Bi4Rh4Se3S (R3, #146) (-0.8% [11-20] uniaxial strain) was studied in PET-OMAD-S (machine-learned potential), where its cell volume per atom equals 20.2 Å^3/atom. Cd4SSe3 (Pmn2_1, #31) (at p = 1.5 GPa) was studied in DFT (r2SCAN), where its cell volume per atom equals 27.2 Å^3/atom. Within mBEEF, Al (P-62m, #189) is found to have a cell volume per atom of 16.5 Å^3/atom. Experiment gives Al (Fm-3m) a volume of 16.41 Å³/atom (diffraction). CsLiZrBr4Cl2 (C2) was studied in DFT (PBEsol), where its cell volume per atom equals 34.8 Å^3/atom. SnCu3 (Pm-3m, #221) was studied in optB88-vdW, where its cell volume per atom equals 14.7 Å^3/atom. Experiment gives SnCu3 (Cmcm) a volume of 14.28 Å³/atom (293 K, diffraction). Al3N2As (P3m1) was studied in TPSS, where its cell volume per atom equals 13.7 Å^3/atom. Within DFT (r2SCAN), AlGa2In2Sb5 (I-4m2, #119) is found to have a cell volume per atom of 31.5 Å^3/atom. Within DFT (PBEsol), Cd3S2Se (P63mc) is found to have a cell volume per atom of 25.8 Å^3/atom. Within DFT (r2SCAN), Mo2V3 (R-3m, #166) (at p = 3 GPa) is found to have a cell volume per atom of 13.9 Å^3/atom. Within DFT (LDA), In4P3Sb (Amm2, #38) (+1.5% (100) biaxial strain) is found to have a cell volume per atom of 27.5 Å^3/atom. Cd2Hg2SeS2Te (Pm) was studied in DFT (PBEsol), where its cell volume per atom equals 28.0 Å^3/atom. Within optB88-vdW, spinel Mg2GeO4 (at p = 9 GPa) is found to have a cell volume per atom of 9.9 Å^3/atom. When Mg2GeO4 (Fd-3m) at ambient pressure is measured, the volume is 10.01 Å³/atom (diffraction). Within BEEF-vdW, PtSeTe (P-3m1, #164) (-0.75% [1-100] uniaxial strain) is found to have a cell volume per atom of 24.3 Å^3/atom. Within WC, B2NP (P-4m2) (+2% biaxial strain in the (001) plane) is found to have a cell volume per atom of 8.9 Å^3/atom. B20 RuSi (+1% [110] uniaxial strain) was studied in DFT (r2SCAN), where its cell volume per atom equals 13.1 Å^3/atom. Pd2Nb3 (I4/mmm, #139) (+3% (001) biaxial strain) was studied in hybrid DFT (HSE06), where its cell volume per atom equals 17.0 Å^3/atom.